Calculated properties

Al$_{4}$C$_{2}$Si, slab model of the (11$\bar{2}$0) surface, about 7 Å thick (on the ordered crystal's own axes), with Sn for the outermost Si by PBE+D3(BJ) (remark: doubtful: the gap is so narrow that the bands may be crossed or inverted) => theoretical E$_{g}$ (direct) 0.366 eV
orthorhombic germanium(II) sulfide (space group #62), ultrathin sheet, 2 layers by PBE0@PBE => theoretical E$_{g}$ (direct) 2.795 eV; vs experimental value: bulk GeS (Pnma): smallest direct gap 1.7 eV (single crystal, 20 K, photoreflectance)